Simulation summary

AlV2 (space group P4_2/mnm, no. 136) (-1.2% isotropic strain within the (001) plane) was studied in DFT (r2SCAN), where its volume equals 13.6 Å³ per atom.

In the lab, CaTl (Pm-3m) shows a volume of 28.47 Å³/atom (diffraction). CsCl-type CaTl was studied in DFT (LDA), where its volume equals 26.5 Å³ per atom.

MgZnO2 (space group P3m1) was studied in PET-MAD-S 1.6+D3(BJ) (machine-learned potential), where its energy relative to the Cmmm (form 1) structure equals -37.65 meV/atom.

Within DFT (LDA), C4Nb3Zr (space group R-3m, no. 166) is found to have a volume of 11.2 Å³ per atom.

orthorhombic N2SiZn (-0.75% axial strain in the [100] direction) was studied in DFT-PBEsol, where its calculated smallest direct gap equals 3.594 eV.

Experimentally, unstrained NiO (Fm-3m) has a volume of 9.11 Å³/atom (diffraction). Within rigid-ion Morse (force field), NiO (space group R-3m, no. 166) (+1.5% isotropic strain within the (0001) plane) is found to have a volume of 9.4 Å³ per atom.

CuPt-ordered AlAs2Ga (+1.5% axial strain in the [0001] direction) was studied in GFN1-xTB (tight binding), where its energy relative to the unstrained cell equals 1.510 meV/atom and its uniaxial stress, positive in tension equals 1.401 GPa.

Within GFN1-xTB (tight binding), CN3Ti4 (space group Pm-3m, no. 221) (+0.5% axial strain in the [110] direction) is found to have a volume of 9.4 Å³ per atom.

Within LAK, FeHf2KO6 (space group Amm2, no. 38) (remark: not the ground state; doubtful) is found to have a mean electron effective mass of 5.21 electron masses.

In3La (space group Pm-3m, no. 221) was studied in DFT-PBE (remark: without LO-TO splitting), where its highest zone-center phonon frequency equals 135 cm⁻¹.

S4Zr3 (space group Cmmm, no. 65) was studied in DFT-PBE, where its volume equals 19.7 Å³ per atom.

Within SevenNet-l3i5 (machine-learned potential), AlGaO6Sc2 (space group R3, no. 146) is found to have a bulk modulus of 188 GPa.